First-principles data

We ran r2SCAN on rhombohedral Co3NbRuTa (R3m) (under biaxial strain of +1.6% in the (11-20) plane) (remark: doubtful) and found that its magnetization M is 0.84 μB per atom.

We ran LDA on monoclinic F2OSe (P2_1/m) (remark: doubtful: it relaxed to a cell whose proportions differ from the given one's by over 8%) and found that its Hill-averaged shear modulus GH is 11.72 GPa, its VRH Young's modulus is 30.31 GPa and its Poisson's ratio νH in the Hill approximation is 0.294.

When wurtz-stannite Cu2S4SiZn (+1.5% [010] uniaxial strain) is calculated with r2SCAN, the electron effective mass is 0.25 m0.

When rhombohedral Cd3Sn2Te5 (R-3m) is calculated with PBEsol, the volume per atom is 28.6 Å3/atom.

We ran BEEF-vdW on MnFePt2Ni4 (Pmm2) (+0.8% biaxial strain in the (001) plane) and found that its theoretical bandgap is 0.00 eV.

When orthorhombic Al6Mn (Cmcm) (under +3.6% shear between [001] and [100]) is calculated with vdW-DF-cx, the D(E) averaged from about 0.4 eV below to about 0.4 eV above EF is 0.338 states/eV per atom.

We ran PET-OMAD-S+D3(BJ) (machine-learned potential) on tetragonal Au2GeHgS4 (I-42m) and found that its lowest Γ-point phonon frequency excluding acoustic modes (imaginary reported as negative) is -32.49 cm⁻¹.

We ran r2SCAN on tetragonal Cr4HfTa3 (P4/mmm) (remark: doubtful: the reference from which the result counts may be unsound) and found that its E_form is 0.19 eV/atom.

We ran rigid-ion Morse (force field) on monoclinic GeMg2O6Si (C2/m) and found that its lowest Γ-point phonon frequency excluding acoustic modes (imaginary reported as negative) is 140.6 cm⁻¹.

When triclinic Pd10S7Se (P1) (+2% [010] uniaxial strain) is calculated with PBEsol, the volume per atom is 16.6 Å3/atom.

We ran r2SCAN on rhombohedral Pd2Te3 (R-3) and found that its E_form is -0.34 eV/atom.

We ran r2SCAN on trigonal Al2As3Ga4Sb3 (P3m1) (under biaxial strain of -1.5% in the (0001) plane) and found that its total energy per atom referenced to zero strain is 5.355 meV atom⁻¹ and its avg. in-plane stress (+ = tension) is -2.211 GPa.

We ran mBEEF on tetragonal Pd2PtV3 (P4/mmm) (remark: doubtful: the pseudopotential, basis or grid may have caused an error) and found that its D(E) averaged from about 0.2 eV below to about 0.2 eV above EF is 0.723 states/eV per atom.

When Cd6S5Se (C222) is calculated with r2SCAN, the unit cell dimension a is 5.921 Å, the b-axis lattice constant is 17.75 Å, the unit cell dimension c is 5.921 Å, the mass per unit volume is 4.876 g cm⁻³ and the average distance from each atom to its closest neighbor is 2.554 Å.

We ran PBEsol on Pt2Ni3Pb4 (P3m1) and found that its C33 is 218.4 GPa, its C44 is 41.87 GPa, its Poisson's ratio νH in the Hill approximation is 0.345, its longitudinal sound speed in the polycrystalline material is 3.535 km s⁻¹, its polycrystalline transverse sound velocity is 1.721 km s⁻¹ and its elastic Debye temperature θD is 217.0 K.

When monoclinic FeNiPt2 (P2/m) is calculated with EAM (force field) (remark: without LO-TO splitting), the maximum zone-center phonon frequency (no LO-TO splitting) is 248 cm⁻¹.

When tetragonal CsO4Rb2Rh (I-4m2) (-1% [001] uniaxial strain) is calculated with HSE06, the highest spin magnetic moment among all atomic sites is 0.922 μ_B, the total energy per atom referenced to zero strain is 0.288 meV atom⁻¹ and the σ_uniaxial (tensile > 0) is -0.303 GPa.

We ran r2SCAN on tetragonal Mn3O2Sb2Sr2 (I4/mmm) (without spin polarization) and found that its volume per atom is 18.0 Å3/atom.

We ran r2SCAN+D3(BJ) on SnSeO (P3m1) and found that its mass per unit volume is 6.578 g cm⁻³, its average distance from each atom to its closest neighbor is 2.397 Å, its unit cell dimension a is 3.582 Å, its unit cell dimension c is 19.42 Å and its mean distance d_avg of the 3 nearest atoms from the O site is 2.222 Å.

When Nb2RuCu3 (P63/mmc) is calculated with PBEsol, the lowest Γ-point phonon frequency excluding acoustic modes (imaginary reported as negative) is 79.83 cm⁻¹.

We ran r2SCAN+D3(BJ) on C4H12AuN2O6 (C2/c) and found that its volume per atom is 8.4 Å3/atom.

When V2AlO6 (C2/m) (on the lattice of V2InO6) is calculated with optB88-vdW, the magnetization M is 0.11 μB per atom.

When orthorhombic HfO2 (Pmn2_1) is calculated with M06-2X, the theoretical bandgap is 8.53 eV. Experiment gives HfO2 (monoclinic, P21/c) a band gap of 5.54 eV (single crystal, optical measurement quoted from earlier work).

We ran LDA on Ga5Sb3N7As (P3m1) and found that its D(E) averaged from about 0.4 eV below to about 0.4 eV above EF is 0.302 states/eV per atom.

We ran r2SCAN on tetragonal CFeGaLu2 (P4/mmm) and found that its D(E) averaged from about 0.2 eV below to about 0.2 eV above EF is 0.577 states/eV per atom.

When ScAlSi2 (P-3m1) is calculated with r2SCAN, the bulk modulus B is 88 GPa.

We ran rev-vdW-DF2 on monoclinic Se8Sn3V (P2/m) and found that its unit cell dimension a is 6.694 Å, its b-axis lattice constant is 3.776 Å, its unit cell dimension c is 11.65 Å, its mass per unit volume is 5.857 g cm⁻³, its average distance from each atom to its closest neighbor is 2.645 Å and its β angle of the conventional unit cell is 90.40 °.

When cubic Ni4ScZn (F-43m) (under biaxial strain of +1.5% in the (001) plane) is calculated with PBEsol, the D(E) averaged from about 0.2 eV below to about 0.2 eV above EF is 0.654 states/eV per atom, the total energy per atom referenced to zero strain is 4.245 meV atom⁻¹ and the avg. in-plane stress (+ = tension) is 3.596 GPa.

We ran SevenNet-0+D3(BJ) (machine-learned potential) on orthorhombic AlNO2Zn2 (Cmc2_1) and found that its Hill-averaged shear modulus GH is 57.30 GPa, its VRH Young's modulus is 152.6 GPa, its Poisson's ratio νH in the Hill approximation is 0.331, its longitudinal sound speed in the polycrystalline material is 6.826 km s⁻¹, its polycrystalline transverse sound velocity is 3.430 km s⁻¹ and its elastic Debye temperature θD is 506.2 K.

We ran LDA on L10 FePd (P4/mmm) (magnetic ordering: UUD) and found that its D(E) averaged from about 0.4 eV below to about 0.4 eV above EF is 1.454 states/eV per atom, its degree of spin polarisation around EF is -7.08 %, its highest spin magnetic moment among all atomic sites is 2.576 μ_B and its energy difference E − E(ferromagnetic start) is 163.6 meV per Fe atom. In experiments on FePd (P4/mmm), the ordered moment is 3.01 μB (for Fe, extrapolated from room temperature to 0 K, by neutron diffraction).

We ran SevenNet-0 (machine-learned potential) on tetragonal Ba4Ge3O10 (I4/mmm) and found that its bulk modulus B is 110 GPa.

We ran PBEsol on rhombohedral S8Sn3Ti (R-3m) (under biaxial strain of +1% in the (11-20) plane) and found that its volume per atom is 22.5 Å3/atom.